Experimentally, ZnZr (Pm-3m) has a = 3.336 Å (diffraction).
Q: What does r2SCAN meta-GGA give for CsCl-type ZnZr?
A: The lattice constant a is 3.323 Å, the density is 7.087 g/cm³ and the mean distance to the nearest neighbour is 2.878 Å.

Task: estimate the r2SCAN meta-GGA result for Mo$_{2}$AlInO$_{8}$ in P$\bar{3}$m1.
Answer: lattice constant a 5.574 Å, lattice constant c 7.211 Å, density 3.952 g/cm³ and mean distance to the nearest neighbour 1.864 Å

Q: What does r2SCAN meta-GGA give for Cd2Sn2As2BiSb in C2 (at 0.5 GPa)?
A: The lattice constant a is 14.16 Å, the lattice constant b is 6.275 Å, the lattice constant c is 6.436 Å, the density is 6.146 g/cm³, the mean distance to the nearest neighbour is 2.701 Å and the shortest distance from Sn to its first shell of neighbours is 2.660 Å.

Q: What does r2SCAN meta-GGA give for Al$_{2}$Ga$_{2}$PSb$_{3}$ in Cm?
A: The lattice constant a is 14.01 Å, the lattice constant b is 4.224 Å, the lattice constant c is 7.336 Å, the density is 4.580 g/cm³, the mean distance to the nearest neighbour is 2.522 Å and the β of the conventional cell is 100.0 °.